First-principles data

DFT-PBEsol predicts that triclinic Mn2NbNiO6 (space group P1, No. 1) has a net magnetization of 0.1 Bohr magnetons per atom. DFT-HSE06 predicts that Ca3HfMn2O9 (space group P-3m1) has a net magnetization of 0.0 Bohr magnetons per atom. DFT-PBEsol gives Fe3NiS6 (space group R-3) a net magnetization of 0.3 Bohr magnetons per atom. rMS-RPBEl gives monoclinic AuCrSe4 (space group P2/m, No. 10) (moments aligned ↑↑↓) a net magnetization of 0.2 Bohr magnetons per atom. PBEsol+SOC gives cubic C6Cs2FeLiN6 (space group Fm-3m, No. 225) a net magnetization of 0.1 Bohr magnetons per atom. DFT-r2SCAN predicts that tetragonal Fe7Pd9 (space group I4/mmm, No. 139) ((110) biaxial strain, ε = +1%) (remark: not the ground state) has a net magnetization of 0.3 Bohr magnetons per atom. MS2 gives cubic CoNiTaTi (space group F-43m, No. 216) a net magnetization of 0.9 Bohr magnetons per atom. SCAN+rVV10 predicts that triclinic MnPd4 (space group P-1, No. 2) (uniaxially strained by +1% along [010]) has a net magnetization of 0.0 Bohr magnetons per atom. DFT-r2SCAN gives tetragonal GaGeMn (space group P4/nmm, No. 129) a net magnetization of 0.8 Bohr magnetons per atom. Measurements on it find a saturation moment per atom of 0.5533 μB (4.2 K, saturation magnetization). AM05 predicts that cubic Co2Ta (space group Fd-3m, No. 227) ((001) biaxial strain, ε = +1.5%) has a net magnetization of 0.2 Bohr magnetons per atom. N12 gives tetragonal Co5Fe7MnNi (space group P4mm, No. 99) a net magnetization of 2.0 Bohr magnetons per atom. DFT-HSE06 predicts that monoclinic O4RuTl4 (space group C2/m, No. 12) has a net magnetization of 0.2 Bohr magnetons per atom. DFT-r2SCAN gives tetragonal Fe2Nb3W (space group P4/mmm, No. 123) (ferromagnetic order) a net magnetization of 0.4 Bohr magnetons per atom. HSE12 predicts that tetragonal Co3Mo2NiPt2 (space group I-4m2, No. 119) has a net magnetization of 0.6 Bohr magnetons per atom. DFT-r2SCAN predicts that tetragonal CrMn3Mo4 (space group P4/mmm, No. 123) (remark: doubtful) has a net magnetization of 0.6 Bohr magnetons per atom. WC gives cubic Be5Fe (space group F-43m, No. 216) (uniaxially strained by +3% along [001]) a net magnetization of 0.2 Bohr magnetons per atom. DFT-r2SCAN gives Hg2MnPN4 (space group Fmm2) a net magnetization of 0.0 Bohr magnetons per atom. WC gives tetragonal Ag5Ti (space group P4/mmm, No. 123) a net magnetization of 0.2 Bohr magnetons per atom. DFT (LDA) gives monoclinic CoInNi4 (space group Pm, No. 6) a net magnetization of 0.5 Bohr magnetons per atom. v2-sregTM predicts that tetragonal Co4CuTi5 (space group P4/mmm, No. 123) has a net magnetization of 0.3 Bohr magnetons per atom. BEEF-vdW predicts that rhombohedral Er2SbSe (space group R-3m, No. 166) has a net magnetization of 1.2 Bohr magnetons per atom. AM05 predicts that monoclinic Fe3Mn2Ni (space group C2/m, No. 12) (at p = 9 GPa) has a net magnetization of 0.1 Bohr magnetons per atom. DFT-HSE06 gives H4MnSb3NS6 (space group R3) a net magnetization of 0.3 Bohr magnetons per atom. DFT-HSE06 gives tetragonal AlNi8 (space group I4/mmm, No. 139) a net magnetization of 0.6 Bohr magnetons per atom. DFT-r2SCAN predicts that trigonal Ge2Ir2Ru5Si2 (space group P3m1, No. 156) has a net magnetization of 0.2 Bohr magnetons per atom. DFT-PBEsol predicts that tetragonal Co6CuTa (space group P4/mmm, No. 123) has a net magnetization of 0.9 Bohr magnetons per atom. r2SCAN+SOC predicts that monoclinic NbO8TiV2 (space group P2/m, No. 10) (at p = 2.5 GPa) has a net magnetization of 0.2 Bohr magnetons per atom. DFT (LDA) predicts that YCrNi6 (space group P4/mmm) has a net magnetization of 0.2 Bohr magnetons per atom. TM gives orthorhombic FeMn2Si2 (space group Immm, No. 71) a net magnetization of 1.4 Bohr magnetons per atom. mBEEF predicts that cubic C4H12Br4FeAs (space group F-43m, No. 216) has a net magnetization of 0.2 Bohr magnetons per atom. DFT-r2SCAN predicts that orthorhombic B2CrFe (space group Cmcm, No. 63) has a net magnetization of 0.6 Bohr magnetons per atom. DFT-r2SCAN predicts that μ-phase Fe6Ta7 has a net magnetization of 0.7 Bohr magnetons per atom.